According to GGA-PBEsol, Pb4SSe2Te in P4/mmm has an atomic volume of 29.1 Å3/atom.
At the GGA-PBEsol level, Al₃InP₃Sb in Pm, #6 shows an atomic volume of 23.6 Å3/atom.
According to MACE-MPA-0+D3(BJ) (machine-learned potential), TaCaNO₂ in I4/mcm, #140 has an atomic volume of 12.3 Å3/atom.
At the r²SCAN level, LaLuAl2O6 in P4/mmm shows an atomic volume of 10.3 Å3/atom.
At the r2SCAN+D3(BJ) level, InAg₂Mg₈ in Imm2, #44 shows an atomic volume of 20.6 Å3/atom.
At the PET-OMat-S (machine-learned potential) level, Pd₄PtMg in Cmmm, #65 shows an atomic volume of 15.5 Å3/atom.
At the GGA-PBEsol level, Sn₂Ga₃AgCa₃ in P-62m, #189 shows an atomic volume of 22.8 Å3/atom.
At the GGA-PBEsol level, Pt₄PdTe in Cm, #8 shows an atomic volume of 16.2 Å3/atom.
At the HSE06 level, Bi₂CaO₄ in C2/m, #12 shows an atomic volume of 17.5 Å3/atom.
According to GGA-PBEsol, Pd₈CoFe₂ in C2/m, #12 has an atomic volume of 13.8 Å3/atom.
At the GGA-PBEsol level, NaBaAgSnSe4 in I-4 shows an atomic volume of 28.2 Å3/atom.
At the rVV10 level, PdTiZr₂Te₈ in Pm, #6 shows an atomic volume of 29.7 Å3/atom.
According to rev-vdW-DF2, ScGeBiTe₄ in R3m, #160 has an atomic volume of 30.5 Å3/atom.
According to HSE06, NbZr₅B₃C₂ in C2/m, #12 has an atomic volume of 14.6 Å3/atom.
At the GGA-PBEsol level, Nb₂TaGe₂ in P4/mbm, #127 shows an atomic volume of 16.3 Å3/atom.
Experiment gives Ta2La3N6 (I4/mmm) a volume of 15.38 Å³/atom (293 K, diffraction). At the r²SCAN level, Ta₂La₃N₆ in I4/mmm, #139 shows an atomic volume of 15.2 Å3/atom.
At the GGA-PBEsol level, Hf₄Se in I-42d, #122 shows an atomic volume of 20.6 Å3/atom.
According to r²SCAN, CoSc₅ in C2/m, #12 has an atomic volume of 21.5 Å3/atom.
According to GAM, Bi₂Mg₂NaRb in P4mm, #99 has an atomic volume of 37.0 Å3/atom.
According to LDA, Au₃Y₂Ca₂ in R-3m, #166 has an atomic volume of 24.0 Å3/atom.
Measurements on PtAs2 (Pa-3) find a volume of 17.70 Å³/atom (diffraction). At the PET-OMAD-S (machine-learned potential) level, sperrylite (platinum diarsenide) shows an atomic volume of 17.9 Å3/atom.
According to r²SCAN, Lu₃TeSe₂H₃ in R32, #155 has an atomic volume of 16.6 Å3/atom.
According to r²SCAN, Nb₄Sr₃Ba₂O₁₅ in P3m1, #156 has an atomic volume of 13.8 Å3/atom.
According to PET-OMat-S (machine-learned potential), WNbSi₂C₄ in P3m1, #156 has an atomic volume of 12.1 Å3/atom.
According to CHGNet 0.3.0 (machine-learned potential), Mn₂PuSi₂ in I4/mmm, #139 has an atomic volume of 14.8 Å3/atom.
According to r2SCAN+SOC, Ta2MoPd in P4/mmm has an atomic volume of 16.6 Å3/atom.
According to r²SCAN, GaAlAg₂S₄ in I-4, #82 has an atomic volume of 21.3 Å3/atom.
Experimentally, NbCo2 (Fd-3m) has a volume of 12.95 Å³/atom (diffraction). According to r²SCAN, NbCo2 in Cmcm (remark: doubtful) has an atomic volume of 13.1 Å3/atom.
According to r2SCAN+rVV10, PtNiTi₂Ge₂ in P-4m2, #115 has an atomic volume of 16.1 Å3/atom.
At the r²SCAN level, RbCsH₂Br₂Cl₂ in C2, #5 shows an atomic volume of 31.0 Å3/atom.
According to GGA-PBEsol, Li3AgF4 in Pm-3m has an atomic volume of 11.3 Å3/atom.
According to r²SCAN, ZrTi3Ta2Ge4 in Amm2 has an atomic volume of 16.7 Å3/atom.